Calculated properties

barium monosilicide (BaSi) (Pnma, No. 62) by r2SCAN meta-GGA → formation energy -0.52 eV/atom [observed: BaSi (Cmcm): formation enthalpy = -100.2 kJ/mol, or -0.5193 eV/atom (powder, Knudsen effusion vapour pressures)]
SrMgPt2Al (I-4m2) by SevenNet-0 (machine-learned potential) → formation energy -0.91 eV/atom
Mn3FeAl4 (P4/mmm, No. 123) by SevenNet-0 (machine-learned potential) → formation energy -0.32 eV/atom
C40 vanadium disilicide by r2SCAN meta-GGA → formation energy -0.47 eV/atom [observed: formation enthalpy = -30 kcal/mol (298 K)]
W2Mo4Co3Ru (Amm2, No. 38) by r2SCAN meta-GGA → formation energy 0.12 eV/atom
Ti3NbW2Al2 (I4mm) by PET-OMAD-S (machine-learned potential) → formation energy -0.25 eV/atom
Hg2Zn3S3Se2 (R3m) by r2SCAN meta-GGA → formation energy -0.61 eV/atom
rutile (titanium dioxide) by HSE06 hybrid DFT (remark: doubtful: it includes the strain energy of another functional's geometry) → formation energy -3.23 eV/atom [observed: formation enthalpy = -944 kJ/mol, or -3.261 eV/atom (rutile, 298 K)]
CaCdHgF6 (Imm2) by HSE06 hybrid DFT (remark: doubtful: it includes the strain energy of another functional's geometry) → formation energy -2.63 eV/atom
BaSrAsBr (R3m, No. 160) by LAK → formation energy -1.82 eV/atom
K2CaSnS4 (P2/m, No. 10) by PET-OMat-S (machine-learned potential) → formation energy -1.18 eV/atom
Zr2AgIn (Cmmm) by r2SCAN meta-GGA → formation energy -0.22 eV/atom